1. cubic Pb1 Pd3 in Pm-3m: DFT (r2SCAN) cell volume per atom 16.9 Å³/atom; vs observed: volume 16.16 Å³/atom (diffraction)
2. tetragonal B1 Na1 O4 Si1 in I-4: DFT (r2SCAN) cell volume per atom 10.7 Å³/atom; vs observed: B1 Na1 O4 Si1 (P63): volume 10.25 Å³/atom (diffraction)
3. tetragonal As2 Ba1 Si1 in I-4m2: DFT (r2SCAN) cell volume per atom 25.5 Å³/atom
4. YZr2Mo6 in P-3m1: DFT (PBE) cell volume per atom 18.8 Å³/atom
5. tetragonal Ag1 Ga1 S4 Sn1 in I-4: r2SCAN+rVV10 cell volume per atom 23.3 Å³/atom
6. tetragonal Sb1 Y1 Zr1 in P4/nmm: DFT (PBE) cell volume per atom 25.5 Å³/atom
7. rhombohedral Ge1 I2 Y2 in R-3m: r2SCAN+rVV10 cell volume per atom 32.6 Å³/atom
8. cubic ordered Ba0.5Sr0.5ZrO3 in Fm-3m: r2SCAN+rVV10 cell volume per atom 14.5 Å³/atom
9. Y5Ni2Sb in I4/mcm: DFT (r2SCAN) cell volume per atom 24.4 Å³/atom
10. epsilon-Ag3Sn: DFT (r2SCAN) cell volume per atom 18.9 Å³/atom; vs observed: volume 18.49 Å³/atom (diffraction)
11. BaLa2Au3Ge3 in P-6m2: DFT (PBE) cell volume per atom 25.7 Å³/atom
12. cubic Au1 Be2 Ir1 in Fm-3m: DFT (PBE) cell volume per atom 11.8 Å³/atom